Simulation summary

1. CdAlAsS in R3m: MACE-MPA-0+D3(BJ) (machine-learned potential) cell volume per atom 24 Å3/atom
2. monoclinic K2 O4 Pb1 Zn1 in #10: r2SCAN cell volume per atom 14 Å3/atom
3. tetragonal Al1 Ga1 Y2 in #123: LDA cell volume per atom 22 Å3/atom
4. Cs2AgRhCl6 in Fm-3m: r2SCAN cell volume per atom 26 Å3/atom
5. ZrRh2Li in P4/mmm: r2SCAN cell volume per atom 15 Å3/atom
6. tetragonal Al1 Cu1 Ga1 in #129: mBEEF cell volume per atom 16 Å3/atom
7. monoclinic Ba4 P1 Sb3 Zn2 in #8: MACE-MPA-0 (machine-learned potential) cell volume per atom 35 Å3/atom
8. cubic As1 Ba1 Na1 in #216: HSE06 cell volume per atom 35 Å3/atom
9. TlInCd2F4Cl2 in I4mm, at 1 GPa: LDA cell volume per atom 19 Å3/atom
10. tetragonal zircon BiVO4 in I41/amd, +0.75% biaxial strain in the (001) plane: PBEsol cell volume per atom 14 Å3/atom [experiment: unstrained BiVO4 (I41/amd): volume 14.63 Å³/atom (diffraction)]
11. monoclinic Ag1 Al4 Cu1 Si2 Sr2 in #5: r2SCAN+D3(BJ)-ATM cell volume per atom 20 Å3/atom
12. trigonal Ga2 In1 P1 Sb2 in #156, at 2 GPa: PBEsol cell volume per atom 27 Å3/atom
13. monoclinic Pt1 S1 Te3 Ti1 in #6: HSE06+D3(BJ) cell volume per atom 23 Å3/atom
14. rock salt SrO in #225, uniaxial strain ε = -0.5% along [110]: PET-OMAD-S (machine-learned potential) cell volume per atom 17 Å3/atom [experiment: unstrained SrO (Fm-3m): volume 17.18 Å³/atom (diffraction)]
15. cubic Co1 Cr1 Fe1 Si1 in #216: PBEsol cell volume per atom 11 Å3/atom
16. cubic Bi1 Cs1 K2 in #225: PBEsol cell volume per atom 41 Å3/atom